PBEsol run on BaTeSe (Fmmm) finished: harmonic mean of the directional hole effective masses = 0.406 m_0
r2SCAN run on TiIrSi2 (Pmn2_1) (remark: doubtful: it includes the strain energy of another functional's geometry) finished: heat of formation = -0.61 eV/atom
PET-MAD-S 1.6+D3(BJ) (machine-learned potential) run on AgNO2 (Imm2), uniaxially strained by +2.4% along [100] finished: elastic strain energy = 0.502 meV per atom, uniaxial stress (tension positive) = 0.513 GPa
PBEsol run on Zr2SiGeTe8 (Pmmm) finished: near-Fermi-level density of states (DOS, window half-width ≈ 0.4 eV) = 0.615 states/eV per atom
PBEsol run on β-Sn-type InSb, under biaxial strain of +1.6% in the (001) plane finished: cell volume per atom = 27.4 Å^3/atom; vs measured: unstrained InSb (F-43m): volume 33.85 Å³/atom (diffraction)
SevenNet-0 (machine-learned potential) run on GaAlPBi (Pmm2) (remark: doubtful: it relaxed to a cell whose proportions differ from the given one's by over 8%) finished: cell volume per atom = 26.6 Å^3/atom
HSE06@PBE run on GaAl2AsSb2 (Pm), +1.5% shear strain between [010] and [100] finished: calculated smallest valence-to-conduction band gap at the same k-point = 1.035 eV
PBE run on Sb2Se2Te, sheet finished: electron affinity (EA) = 4.78 eV
PET-OMat-S (machine-learned potential) run on Au4GaSb (R3) finished: heat of formation = -0.01 eV/atom
HSE06@PBE run on MgCdZn2O4 (Amm2) finished: calculated band gap = 2.29 eV
PBEsol run on LiCuInS3 (Imm2), pressurized to 1.5 GPa finished: near-Fermi-level density of states (DOS, window half-width ≈ 0.2 eV) = 0.369 states/eV per atom
SevenNet-l3i5 (machine-learned potential) run on ScTaInC (P-3m1), P3m1 order with 0% unlike pairs finished: configurational energy (P-6m2 ordering taken as zero) = 79.56 meV per atom